Simulation summary

Crystal, Space group, Method, Volume [Å³/atom], measured
AlTaO4, "Cmmm, No. 65", r²SCAN, 10.3, AlTaO4 (C2/m): volume 11.73 Å³/atom (diffraction)
AgSbS2, P21/m, r2SCAN+rVV10, 22.5, AgSbS2 (C2/c): volume 23.17 Å³/atom (diffraction)
MgCuIn, "P-62m, No. 189", r²SCAN, 18.1, -
MgHfZr2, "R-3m, No. 166", r²SCAN, 23.1, -
Ca4Pt2AgAu, "R-3m, No. 166", r²SCAN, 22.3, -
ZrNiIrGa, "I-4m2, No. 119", r²SCAN, 15.0, -
Pb3CrO6, "Cmc2_1, No. 36", r2SCAN+rVV10, 16.9, -
UCoB4, "Pbam, No. 55", r²SCAN, 9.6, -
LuRhF6, "Fm-3m, No. 225", r²SCAN, 17.1, -
TiPd4Pt, Cmmm, r²SCAN, 14.9, -
RbBaCrH6, F-43m, r²SCAN, 15.2, -
CH8AsN3O4, "P2_1/c, No. 14", r2SCAN+rVV10, 9.0, "volume 9.58 Å³/atom (295 K, diffraction)"
HfO2, "P2_12_12, No. 18", r²SCAN, 10.9, HfO2 (P21/c): volume 11.53 Å³/atom (diffraction)
BaAcFeO4, I4mm, r2SCAN+U, 15.0, -
ordered YGa0.5Al0.5, "Fm-3m, No. 225", r²SCAN, 23.1, -
C4HN7O3, "P2_1/c, No. 14", r2SCAN+rVV10, 12.0, "volume 12.90 Å³/atom (298 K, diffraction)"
Ag2Mg2TeO6, "C2/m, No. 12", r²SCAN, 13.8, -
MnC6N2H4Br2, "P2_1, No. 4", r2SCAN+rVV10, 14.6, "volume 15.32 Å³/atom (298 K, diffraction)"
BaScMgSn2, "I-4m2, No. 119", r²SCAN, 30.1, -
Pd5InBi2, I4/mmm, r²SCAN, 18.6, -
Sr2Pt3, "Immm, No. 71", r²SCAN, 23.1, -
RbGdSiSe4, "P2_1, No. 4", r2SCAN+rVV10, 28.7, -
VMnB, "P-62m, No. 189", r²SCAN, 9.4, -
Ca4Zn, "P-42_1c, No. 114", r²SCAN, 35.9, -
Mg14GaSb, "Amm2, No. 38", r²SCAN, 22.2, -
KAuI2Br2, "P2_1/c, No. 14", r2SCAN+rVV10, 34.5, -
VIrSi, "Pnma, No. 62", r²SCAN, 14.0, -
Mg3PdBi, P21/m, r²SCAN, 21.9, -
La2CoPdO6, "R-3, No. 148", r2SCAN+U, 12.3, -
LaCeH2Br4, P-6m2, r2SCAN+rVV10, 25.0, -
Ti6RhPt5, "C2/m, No. 12", r²SCAN, 15.3, -
D022 ZrAl3, -, r²SCAN, 17.5, -